Calculated properties

Formula  Space group  Theory  Average volume per atom [Å3/atom]  measured
Pd₃ZrCu₄  Im3̄m  DFT (PBEsol)  13.8  -
Al₂In₃P₅  I4̄m2  PET-OMAD-S (machine-learned potential)  23.3  -
TaTiC  P3m1  PET-OMat-S (machine-learned potential)  13.5  -
Sr2SeS  P4/mmm  DFT (PBE)  29.6  -
cadmium cyanamide  C2/m  PET-MAD-S 1.6 (machine-learned potential)  13.2  CdCN2 (R-3m): volume 13.10 Å³/atom (diffraction)
Zn₂SeTe  P3m1  DFT (PBEsol)  25.1  -
Sr₂Br₂ClI  P3m1  PET-OMAD-S (machine-learned potential)  45.4  -
Ga₂SeS  C2/m  SevenNet-l3i5+D3(BJ) (machine-learned potential)  23.1  -
InAl  P4/mmm  PBE+D3(BJ)  21.1  -
4H-germanium  -  DFT (PBE)  23.9  Ge (Fd-3m): volume 22.64 Å³/atom (298 K, diffraction)
ZnMg₄O₅  Immm  PBEsol+D3(BJ)  9.3  -
zinc-blende aluminium phosphide  F4̄3m  DFT (PBE)  20.9  -
NiCoSi₄  R3̄m  GFN1-xTB (tight binding)  14.2  -
ZnBi₂S₄  I4̄2d  DFT (PBE)  26.5  -
NbTaN₂  Pmm2  r2SCAN meta-GGA  10.8  -
δ′-dititanium nitride  I4₁/amd  r2SCAN meta-GGA  12.6  volume 12.58 Å³/atom (diffraction)
Co₂GeSi  P2₁  DFT (PBE)  11.7  -
Mo₄Se₅S₃  Cm  PBE+D3(BJ)  18.8  -
TiScBi₂O₆  R3  optB86b-vdW  12.8  -
Bi4AsTe3SeBr  Cm  PBE+D3(BJ)  31.2  -
TiHfSr₂O₆  P4/mmm  r2SCAN+rVV10  12.8  -
AlSc₂YN₄  C2/m  DFT (PBE)  11.7  -
BiTlSeTe  R3m  DFT (PBEsol)  31.2  -
NiCoSi₂  P2₁  DFT (PBE)  11.1  -
gallium(II) chloride  Pnna  PET-OMat-S (machine-learned potential)  31.7  volume 27.92 Å³/atom (diffraction)
Pd₄TeSeS₆  P1  DFT (PBEsol)  19.8  -
Li3In  Fm-3m  DFT (PBE)  18.3  -
HfGe₂Si₃N₈  Cm  DFT (PBEsol)  9.7  -
Nb₃TaK₄S₁₂  R3m  MS2  23.7  -
LaNi2Si2  Fmmm  PET-OMat-S (machine-learned potential)  16.3  -
SnZrBa₂O₆  Fm3̄m  rigid-ion Morse (force field)  14.4  -
α-sodium disulfide  -  PET-MAD-S 1.6 (machine-learned potential)  22.3  NaS (R-3m): volume 26.23 Å³/atom (diffraction)